Simulation summary

GaAl4N5 [Imm2], on the lattice of InAl4N5 | r2SCAN | ⟨dNN⟩: 1.934 Å | avg. NN distance at the Ga site (4 neighbors): 1.991 Å
Mo4W3 [Fmm2] | EAM (force field) | bulk elastic modulus: 286 GPa
In5NiY3 [P-62m] | MACE-MPA-0 (machine-learned potential) | G_VRH: 33.39 GPa | E_Hill: 85.04 GPa | second-order elastic constant C11: 101.0 GPa | second-order elastic constant C12: 37.53 GPa | second-order elastic constant C13: 52.02 GPa | second-order elastic constant C33: 78.74 GPa
CuPt [C2] | SevenNet-0 (machine-learned potential) | volume: 14.0 Å^3/atom
ordered W0.625Mo0.375 [P4/mmm] | MS-B86bl | volume: 15.7 Å^3/atom
InAl4N5 [Imm2] | PET-OMAD-S (machine-learned potential) | G_VRH: 95.14 GPa | E_Hill: 242.7 GPa | νH: 0.275 | empirically estimated Vickers hardness: 14.37 GPa | isotropic aggregate VP: 8.465 km s⁻¹ | vt (polycrystal): 4.714 km s⁻¹
PSe5Zr4 [C2/m] | HSE06 | volume: 22.9 Å^3/atom
Hf4Se8Te2W [P3m1] | rev-vdW-DF2 | average DOS within approximately ±0.4 eV of the Fermi level: 0.307 states/eV per atom
C14H18Br2At2N2 [P-1], -0.75% uniaxial strain along [100] | HSE06 | volume: 15.2 Å^3/atom
Mn3PdPt2 [P3m1] | r2SCAN (remark: not the ground state) | volume: 15.2 Å^3/atom
TiCo4Al3 [P4/mmm], -1.2% biaxial strain in the (110) plane | r2SCAN | unit-cell parameter a: 5.639 Å | lattice parameter c: 2.887 Å | density: 6.596 g/cm3 | ⟨dNN⟩: 2.445 Å | minimum distance from Co to its nearest neighbors: 2.445 Å | maximum first-shell Co–neighbour separation r_max: 2.480 Å
NbS4Se2W2 [P-3m1] | rMS-RPBEl | average DOS within approximately ±0.2 eV of the Fermi level: 0.425 states/eV per atom
C4H12Br4FeAs [F-43m], at 1 GPa | r2SCAN+D3(BJ) | harmonic mean of the directional hole effective masses: 0.979 m0 | maximum spin magnetic moment on a single atom: 3.844 μB
As2Li4Sr [R-3m] | LAK | E_f: -0.91 eV/atom
NiPdSiSr [P-6m2] | PBEsol | E_f: -0.60 eV/atom
FLuO3Sr2 [P4/nmm], keeping the Sr2ScO3F lattice | CAM-B3LYP | computed band gap: 7.74 eV
B2 MgY | r2SCAN | volume: 27.7 Å^3/atom [experiment: volume = 27.65 Å³/atom (diffraction)]
1T-PtS2 [P-3m1] | rev-vdW-DF2 | second-order elastic constant C33: 27.74 GPa | second-order elastic constant C44: 36.39 GPa | νH: 0.197
BaCu2P2 [P4/nmm], ε_biax = +3% in the (001) plane, all other strains zero | PBEsol (remark: doubtful) | E_strained − E_unstrained: 18.33 meV atom⁻¹
Eu2H3Cl [P-3m1], +2.4% biaxial strain in the (0001) plane, other dimensions held | PBEsol+SOC | maximum spin magnetic moment on a single atom: 6.591 μB | largest single-atom μ_orb (magnitude): 0.109 μB
Cu2GeS3 [Cm] | r2SCAN | average DOS within approximately ±0.4 eV of the Fermi level: 0.336 states/eV per atom
BeCd2HgMg2Te6 [Pm] | PBEsol | E_f: -0.45 eV/atom
C14H8Se2 [P2_1/c], 1.5 GPa | DD-r2SCANH | computed minimum direct band gap: 4.071 eV
V3Re4Si [Pmmm] | PBEsol | average DOS within approximately ±0.2 eV of the Fermi level: 0.537 states/eV per atom